First-principles data

formula, symmetry, system, theory, atomic volume [Å^3/atom], expt.
La2Zn5Al3, No. 115, P = 4.5 GPa, SOGGA, 18.3, -
PdSi, No. 194, P = 3 GPa, PET-MAD-S 1.6 (machine-learned potential), 15.3, PdSi (Pnma) at ambient pressure: volume 14.65 Å³/atom (diffraction)